DFT results

Y4MgS7 (Cm) / r2SCAN+rVV10 / net magnetic moment 0.00 μB per atom
Dy2CuGe4O12 (P-1) / r2SCAN+rVV10 (remark: 4f moments left out; the magnetic order is undecided) / net magnetic moment 0.05 μB per atom
Dy3Co6Sn5 (Immm) / DFT-r2SCAN (remark: 4f moments left out) / net magnetic moment 0.00 μB per atom
Ti3SnO (Cmcm) / DFT-r2SCAN / net magnetic moment 0.00 μB per atom
CaPrNi2O6 (Pmn21) / DFT-r2SCAN (remark: 4f moments left out) / net magnetic moment 0.10 μB per atom
inverse Heusler Fe2NiSi / DFT-r2SCAN / net magnetic moment 1.36 μB per atom [expt.: saturation moment per atom = 1.025 μB (inverse Heusler, Hg2CuTi type, SQUID magnetometry)]
HoNiAl (P-62m) / DFT-r2SCAN (remark: 4f moments left out) / net magnetic moment 0.00 μB per atom
YPd2B (P6222) / DFT-r2SCAN / net magnetic moment 0.00 μB per atom
HfFe4Al8 (I4/mmm) / DFT-r2SCAN / net magnetic moment 0.48 μB per atom
anti-Ruddlesden-Popper Ba4Sb2O (I4/mmm) / r2SCAN+rVV10 / net magnetic moment 0.00 μB per atom
Mg2Ge2AsP3 (C2) / DFT-r2SCAN / net magnetic moment 0.00 μB per atom
FeB2 (Pnma) / DFT-PBEsol / net magnetic moment 0.00 μB per atom
La3Se4 (I-43d) / DFT-r2SCAN / net magnetic moment 0.00 μB per atom
TbOsB2 (Pnma) / DFT-r2SCAN (remark: 4f moments left out) / net magnetic moment 0.00 μB per atom
BaVSi2O7 (Cmcm) / r2SCAN+U / net magnetic moment 0.00 μB per atom
β-Mg17Al12 / DFT-r2SCAN / net magnetic moment 0.00 μB per atom
α-LaB3O6 / DFT-r2SCAN / net magnetic moment 0.00 μB per atom
V8Co (I4/mmm) / DFT-r2SCAN / net magnetic moment 0.05 μB per atom
As2Cl (C2/m) / r2SCAN+rVV10 / net magnetic moment 0.00 μB per atom
CuNi9O10 (P-1) / r2SCAN+U (remark: the magnetic order is undecided) / net magnetic moment 0.05 μB per atom
AcTaO4 (I4_1/a) / DFT-r2SCAN / net magnetic moment 0.00 μB per atom
Ca2NiSi (R3m) / DFT-r2SCAN / net magnetic moment 0.00 μB per atom
CuCrO4 (Cmcm) / r2SCAN+U / net magnetic moment 0.00 μB per atom
Zr3AlO (Cmcm) / DFT-r2SCAN / net magnetic moment 0.00 μB per atom
AgIn2AsSe2 (Cm) / r2SCAN+rVV10 / net magnetic moment 0.00 μB per atom
Na3AlF6 (P2_1/c) / r2SCAN+rVV10 / net magnetic moment 0.00 μB per atom
LiAl3P2Se2 (P-4m2) / DFT-r2SCAN / net magnetic moment 0.00 μB per atom
BSe2 (P21/c) / r2SCAN+rVV10 / net magnetic moment 0.00 μB per atom
KYTe2 (R-3m) / r2SCAN+rVV10 / net magnetic moment 0.00 μB per atom
Li3Rh2Sn3 (Pn-3m) / DFT-r2SCAN / net magnetic moment 0.00 μB per atom
SrNi4O8 (R-3m) / r2SCAN+U / net magnetic moment 0.00 μB per atom
AsSeI (P21/c) / r2SCAN+rVV10 / net magnetic moment 0.00 μB per atom